{"formula": "BeCu2GeSe4", "sg": "I-42m", "case": "Sb substituting for Se, 1 in 16", "xc": "HSE12", "density of states within about 0.4 eV of the Fermi level [states/eV per atom]": 0.051}
{"formula": "intermetallic HfZr2Cu", "sg": "No. 123", "case": "Ta_Hf, sublattice concentration 1/8", "xc": "r2SCAN+D3(BJ)-ATM", "density of states within about 0.4 eV of the Fermi level [states/eV per atom]": 0.840}
{"formula": "Sc8Ge3BiTe4", "sg": "No. 166", "case": "Si_Ge, sublattice concentration 1/6", "xc": "hybrid DFT (HSE06)", "density of states within about 0.4 eV of the Fermi level [states/eV per atom]": 0.194}
{"formula": "NiAs-type TiSe", "case": "Pd_Ti, sublattice concentration 1/18", "xc": "DFT (PBEsol)", "density of states within about 0.4 eV of the Fermi level [states/eV per atom]": 0.679}
{"formula": "strontium iron boride (SrFeB)", "sg": "No. 129", "case": "La_Sr, sublattice concentration 1/8", "xc": "DFT (r2SCAN)", "density of states within about 0.4 eV of the Fermi level [states/eV per atom]": 0.546, "spin polarisation near the Fermi level [%]": -37.05, "net spin moment of the cell [μB]": 7.777, "largest spin moment on one atom [μB]": 1.144}
{"formula": "hafnium zirconium tantalum nitride (HfZr2TaN4)", "sg": "No. 156", "case": "V_Zr⁰ (site 2 of 2), simulation box of 32 atoms", "xc": "hybrid DFT (HSE06)", "density of states within about 0.4 eV of the Fermi level [states/eV per atom]": 0.271}
{"formula": "tantalum niobium molybdenum carbide (TaNbMo2C3)", "sg": "No. 160", "xc": "v2-sregTM", "density of states within about 0.4 eV of the Fermi level [states/eV per atom]": 0.510}
{"formula": "Sc4RuAg", "sg": "P4/mmm", "xc": "optPBE-vdW", "density of states within about 0.4 eV of the Fermi level [states/eV per atom]": 1.248}
{"formula": "ordered Ge0.75Si0.25", "sg": "No. 148", "case": "V_Si⁰, simulation box of 64 atoms", "xc": "GFN1-xTB (tight binding)", "density of states within about 0.4 eV of the Fermi level [states/eV per atom]": 0.222}
{"formula": "Zr2Pd2Ag2InAl", "sg": "P-4m2", "xc": "DFT (PBEsol)", "density of states within about 0.4 eV of the Fermi level [states/eV per atom]": 0.421}
{"formula": "Sr2HfIrO6", "sg": "C2/m", "case": "neutral Sr interstitial, 30-atom cell", "xc": "BEEF-vdW", "density of states within about 0.4 eV of the Fermi level [states/eV per atom]": 0.324, "spin polarisation near the Fermi level [%]": -16.06, "net spin moment of the cell [μB]": 0.869, "largest spin moment on one atom [μB]": 0.272}
{"formula": "AuIn2", "sg": "Fm-3m", "case": "V substituting for Au, 1 in 8", "xc": "hybrid DFT (HSE06)", "density of states within about 0.4 eV of the Fermi level [states/eV per atom]": 0.331, "spin polarisation near the Fermi level [%]": 9.67, "net spin moment of the cell [μB]": 3.604, "largest spin moment on one atom [μB]": 3.081}
{"formula": "intermetallic Ti2Ru3Ir3Al4", "sg": "No. 44", "case": "V_Ru⁰ (site 2 of 3), simulation box of 24 atoms", "xc": "HSEsol", "density of states within about 0.4 eV of the Fermi level [states/eV per atom]": 0.142}
{"formula": "lanthanum rhodium zinc silicide (La2Rh3ZnSi4)", "sg": "No. 115", "case": "Au_Rh (5-fold site), sublattice concentration 1/12", "xc": "MS0", "density of states within about 0.4 eV of the Fermi level [states/eV per atom]": 0.537}
{"formula": "Nb4B2SnAs", "sg": "No. 187", "case": "Ta_Nb (site 1 of 2), sublattice concentration 1/16", "xc": "DFT (r2SCAN)", "density of states within about 0.4 eV of the Fermi level [states/eV per atom]": 0.340}
{"formula": "platinum germanide (PtGe2)", "sg": "No. 58", "case": "Ag_Pt, sublattice concentration 1/8", "xc": "DFT (r2SCAN)", "density of states within about 0.4 eV of the Fermi level [states/eV per atom]": 0.319}
{"formula": "Au5Ag", "sg": "P4/mmm", "case": "neutral Ag vacancy, 24-atom cell", "xc": "hybrid DFT (HSE06)", "density of states within about 0.4 eV of the Fermi level [states/eV per atom]": 0.248}
{"formula": "intermetallic Pt3Au", "sg": "No. 123", "case": "In_Au, 12.5% In-doped", "xc": "MS0", "density of states within about 0.4 eV of the Fermi level [states/eV per atom]": 1.125}
{"formula": "Ca8As5S", "sg": "No. 82", "case": "Sn_As (site 2 of 2), sublattice concentration 1/10", "xc": "DFT (r2SCAN)", "density of states within about 0.4 eV of the Fermi level [states/eV per atom]": 0.120}
{"formula": "VPd2Ag", "sg": "P4/mmm", "xc": "r2SCAN+SOC", "density of states within about 0.4 eV of the Fermi level [states/eV per atom]": 0.825}
{"formula": "manganese gold antimonide (MnAuSb)", "sg": "No. 216", "xc": "LAK", "density of states within about 0.4 eV of the Fermi level [states/eV per atom]": 0.258, "spin polarisation near the Fermi level [%]": -20.12, "largest spin moment on one atom [μB]": 4.422, "observed": "ordered moment 4.2 μB (for Mn)"}
{"formula": "MnRuFeGa", "sg": "R3m", "case": "neutral Ga vacancy, 32-atom cell", "xc": "DFT (PBEsol)", "density of states within about 0.4 eV of the Fermi level [states/eV per atom]": 0.902, "spin polarisation near the Fermi level [%]": -15.76, "net spin moment of the cell [μB]": 2.121, "largest spin moment on one atom [μB]": 2.529}
{"formula": "lanthanum manganese aluminum carbide (LaMn2Al2C)", "sg": "No. 123", "case": "Al_Mn⁰, simulation box of 24 atoms", "xc": "DFT (PBEsol)", "density of states within about 0.4 eV of the Fermi level [states/eV per atom]": 0.618, "spin polarisation near the Fermi level [%]": -11.56, "net spin moment of the cell [μB]": 3.295, "largest spin moment on one atom [μB]": 0.999}
{"formula": "Si2CGe", "sg": "No. 8", "case": "Ga_Si (site 4 of 6), 5.56% Ga-doped", "xc": "LAK", "density of states within about 0.4 eV of the Fermi level [states/eV per atom]": 0.094}
{"formula": "intermetallic Ba2CaPd3Bi4", "sg": "No. 115", "case": "V_Bi⁰ (site 3 of 3), simulation box of 30 atoms", "xc": "HISS", "density of states within about 0.4 eV of the Fermi level [states/eV per atom]": 0.388}
{"formula": "rubidium lanthanum osmium oxide (Rb2LaOsO6)", "sg": "No. 225", "case": "Zr_La, sublattice concentration 1/4", "xc": "DFT (PBEsol)", "density of states within about 0.4 eV of the Fermi level [states/eV per atom]": 0.473}
{"formula": "zirconium tantalum niobium nitride (ZrTaNb4N6)", "sg": "No. 156", "case": "Ta_Zr⁰, simulation box of 48 atoms", "xc": "HSE12s", "density of states within about 0.4 eV of the Fermi level [states/eV per atom]": 0.194}
{"formula": "Sc3Au2Al2Zn2", "sg": "Cm", "xc": "HISS+SOC", "density of states within about 0.4 eV of the Fermi level [states/eV per atom]": 0.329}
{"formula": "calcium gold zinc silicide (Ca2AuZn4Si3)", "sg": "No. 115", "case": "Hf_Ca, sublattice concentration 1/8", "xc": "r2SCAN+SOC", "density of states within about 0.4 eV of the Fermi level [states/eV per atom]": 0.235}
{"formula": "intermetallic TiIrCuAl", "sg": "No. 216", "case": "Ni_Ir, sublattice concentration 1/8", "xc": "DFT (r2SCAN)", "density of states within about 0.4 eV of the Fermi level [states/eV per atom]": 0.591}
{"formula": "Ta2Ru", "sg": "P-3m1", "case": "Au substituting for Ru, 1 in 12", "xc": "r2SCAN+SOC", "density of states within about 0.4 eV of the Fermi level [states/eV per atom]": 0.507}
{"formula": "intermetallic Ag7Cu", "sg": "No. 65", "xc": "DFT (LDA)", "density of states within about 0.4 eV of the Fermi level [states/eV per atom]": 0.261}